compound & space group & case & functional & calculated energy band gap [eV] & experiment \\
\hline
GaN & Pm$\bar{3}$n, No. 223 & - & HSE06 & 2.8 & GaN (P63mc): band gap = 3.3 eV (298 K) \\
Sr2PbSnO6 & P21/c & - & HSE06 & 2.4 & - \\
Ta$_{3}$BiO$_{9}$ & Pc, No. 7 & - & HSE06 & 4.4 & - \\
W$_{2}$SnO$_{8}$ & P2/c, No. 13 & - & DD-r2SCANH with spin-orbit coupling & 5.2 & - \\
Al$_{4}$Si$_{2}$C$_{5}$ & R$\bar{3}$m, No. 166 & - & GW (G0W0 from r2SCAN) & 2.1 & - \\
Cu2GeSiHI3 & P3m1 & - & HSE06+D3 & 1.4 & - \\
Ni$_{3}$Co$_{4}$Fe & I4/mmm, No. 139 & - & r2SCAN & 0.0 & - \\
orthorhombic MgGeN$_{2}$ & Pna2$_{1}$, No. 33 & - & r2SCAN & 3.3 & MgGeN2 (Pna21): band gap = 4.28 eV (film, optical transmittance) \\
SnZrO$_{4}$ & Cmmm, No. 65 & - & HSE06 & 4.0 & - \\
TlSbSe$_{2}$ & R$\bar{3}$m, No. 166 & - & HSE06 & 0.1 & TlSbSe2 (monoclinic, P21): band gap = 0.82 eV (single crystal) \\
WSc$_{2}$O$_{6}$ & P2$_{1}$/c, No. 14 & - & r2SCANh & 4.3 & - \\
Al$_{6}$Sb$_{4}$Te$_{3}$ & Imm2, No. 44 & - & HSE06 & 0.7 & - \\
N$_{2}$H$_{8}$K$_{10}$LiZn$_{6}$RhF$_{28}$ & P1, No. 1 & - & r2SCAN+rVV10 & 2.7 & - \\
beta-TiAl$_{2}$O$_{5}$ & - & - & HSE06 & 4.8 & - \\
spinel In$_{2}$MgS$_{4}$ & - & - & HSE06 & 2.8 & - \\
ScHf2Ir2PtSnBiTe & Imm2 & - & r2SCAN & 0.2 & - \\
Zn$_{4}$Te$_{3}$Se & P$\bar{4}$3m, No. 215 & - & HSE06 & 2.1 & - \\
SnCs$_{5}$P$_{3}$ & C2/m, No. 12 & - & DD-r2SCANH with spin-orbit coupling & 1.5 & - \\
Be2NOF5 & P3 & - & HSE06 & 4.3 & - \\
ThCuTlTe$_{3}$ & Cmcm, No. 63 & - & HSE06 & 1.6 & - \\
Ti$_{4}$LaSr$_{3}$N$_{8}$ & Pmm2, No. 25 & - & r2SCAN & 0.0 & - \\
HfOCl2 & Immm & - & HSE06 & 3.9 & - \\
Sb$_{4}$Se$_{5}$S & R3m, No. 160 & - & HSE06 & 0.5 & - \\
Al$_{2}$TlRbO$_{4}$ & R3, No. 146 & - & HSE06 & 5.2 & - \\
K$_{5}$O$_{2}$Br$_{3}$ & P4/mbm, No. 127 & - & HSE06 & 3.3 & - \\
Te$_{3}$SeO$_{8}$ & P$\bar{1}$, No. 2 & - & an optimally tuned hybrid with spin-orbit coupling & 4.4 & - \\
CsAcS2 & R-3m & - & HSE06 & 3.6 & - \\
PdBa$_{2}$ & P$\bar{3}$m1, No. 164 & - & r2SCAN & 0.0 & - \\
BP & R3m, No. 160 & - & DD-r2SCANH & 2.0 & BP (F-43m): band gap = 2.0 eV (298 K) \\
luzonite-type Ga$_{3}$InN$_{4}$ & - & - & HSE06 & 2.1 & In0.25Ga0.75N (alloy, wurtzite, P63mc): band gap = 2.71 eV (film, spectroscopic ellipsometry) \\
La$_{5}$Sb$_{38}$As$_{5}$ & P4/mmm, No. 123 & NM calculation & r2SCAN+rVV10 & 0.0 & - \\
TiZr$_{4}$Si$_{3}$ & I4/mcm, No. 140 & - & r2SCAN & 0.0 & - \\